HSE gives tetragonal Ba2SrMg intermetallic (No. 123) (same cell size and shape as Ba2SrZn) a calculated VBM–CBM gap of 0.0 eV.
r2SCAN-L gives NaLiO2 (P63/mmc) a calculated VBM–CBM gap of 1.9 eV.
HSE gives monoclinic NOSc2 (No. 12) a calculated VBM–CBM gap of 0.0 eV.
HSE gives Cu2Te2Se (C2/m) (on the lattice of Ag2Te2Se) a calculated VBM–CBM gap of 0.0 eV.
optPBE-vdW gives In3GaAl2N6 (P3m1) (-1.2% biaxial strain in the (0001) plane) a calculated VBM–CBM gap of 0.4 eV.
EV93 gives rhombohedral Al2As3In3P2 (No. 160) (-0.5% (0001) biaxial strain) a calculated VBM–CBM gap of 1.0 eV.
SCAN predicts that tetragonal titanium tungsten carbide (Ti4WC4) (No. 87) has a calculated VBM–CBM gap of 0.0 eV.
HSE gives baddeleyite-type NNbO (No. 14) a calculated VBM–CBM gap of 2.8 eV. In the lab, NNbO (P21/c) shows an optical gap of 2.1 eV (at an unstated temperature, on a film).
GGA-PBEsol gives orthorhombic C6Ge5W (No. 21) a calculated VBM–CBM gap of 0.0 eV.
HSE gives rhombohedral CdS4TeZn4 (No. 160) (same cell size and shape as MgZn4S4Te) a calculated VBM–CBM gap of 1.1 eV.
r²SCAN predicts that 1T-MnSe2 (+1.5% (0001) biaxial strain) has a calculated VBM–CBM gap of 0.0 eV.
PBE0-1/3 predicts that hexagonal potassium calcium antimonide (KCaSb) (No. 194) has a calculated VBM–CBM gap of 2.0 eV.
PBE0 predicts that tetragonal barium calcium telluride (Ba4CaTe5) (No. 139) has a calculated VBM–CBM gap of 2.9 eV.
HSE gives tetragonal lithium barium copper oxide (LiBa2CuO4) (No. 123) a calculated VBM–CBM gap of 1.9 eV.
HISS gives CdAl4Sb4S (R3m) a calculated VBM–CBM gap of 1.6 eV.
WC gives cubic strontium lead fluoride (SrPbF6) (No. 225) a calculated VBM–CBM gap of 3.9 eV.
DD-r2SCANH predicts that N2S3O (Cc) (at 2 GPa) has a calculated VBM–CBM gap of 3.8 eV.
HSE gives orthorhombic titanium iron boride (TiFeB2) (No. 38) a calculated VBM–CBM gap of 0.0 eV.
HISS+SOC gives AuSn2 (Pnnm) a calculated VBM–CBM gap of 0.0 eV. Experiment gives AuSn2 (Pbca) a band gap of 0 eV (a metal, no gap).
PBE0 gives triclinic indium aluminum gallium arsenide (In2AlGa3As6) (No. 1) (same cell size and shape as In2AlGa3P6) a calculated VBM–CBM gap of 2.5 eV.
GGA-PBEsol predicts that Pd7Cd (Fm-3m) (+2.4% uniaxial strain along [110]) has a calculated VBM–CBM gap of 0.0 eV.
HSE gives orthorhombic Ge3Li3Lu2Pt3Sc (No. 44) a calculated VBM–CBM gap of 1.1 eV.
evGW0@r2SCAN gives orthorhombic HKO (No. 36) a calculated VBM–CBM gap of 7.2 eV.
HSE predicts that tetragonal As2CuO2Y2Zn (No. 115) (+0.8% (110) biaxial strain) has a calculated VBM–CBM gap of 0.0 eV.
HSE gives Au3O (P-31m) a calculated VBM–CBM gap of 0.0 eV.
HISS gives rhombohedral Hg5SSeTe3 (No. 160) a calculated VBM–CBM gap of 0.0 eV.
HSE predicts that B2 IrTi has a calculated VBM–CBM gap of 0.0 eV. Experiment gives IrTi (phase not stated) a band gap of 0 eV (a metal, no gap).
HSE03 gives cubic nickel silicide (Ni3Si) (No. 221) (+2% [110] uniaxial strain) a calculated VBM–CBM gap of 0.0 eV. In the lab, unstrained Ni3Si (Pm-3m) shows a band gap of 0 eV (metallic, no gap).
LDA predicts that trigonal AlBrS (No. 156) has a calculated VBM–CBM gap of 2.8 eV.
HSE predicts that monoclinic potassium lithium tin sulfide (KLiSnS2) (No. 12) (pressure: 3 GPa) has a calculated VBM–CBM gap of 2.6 eV.
HSE06@PBE gives trigonal magnesium cadmium mercury telluride (MgCdHgTe3) (No. 156) a calculated VBM–CBM gap of 1.1 eV.
GGA-PBEsol predicts that orthorhombic potassium thallium sulfide (KTlS3) (No. 36) ([001], [010] shear strain component = +2.25%) has a calculated VBM–CBM gap of 0.8 eV.